First-principles data

DFT (LDA) gives Sr2SnS4 [P21/m] a volume of 25.3 Å³/atom. Experimentally, Sr2SnS4 (Ama2) has a volume of 26.61 Å³/atom (diffraction). PET-MAD-S 1.6 (machine-learned potential) gives Ti₂SiN [P6₃/mmc] a volume of 12.4 Å³/atom. DFT-r2SCAN predicts that Mn2Co4Al3In3 [I4/mmm] (remark: doubtful: two programs disagree under PBEsol) has a volume of 14.3 Å³/atom. DFT-PBEsol predicts that HgO2 [Pa-3] (at 5 GPa) has a volume of 13.1 Å³/atom. In the lab, HgO2 (Pbca) at ambient pressure shows a volume of 14.62 Å³/atom (diffraction).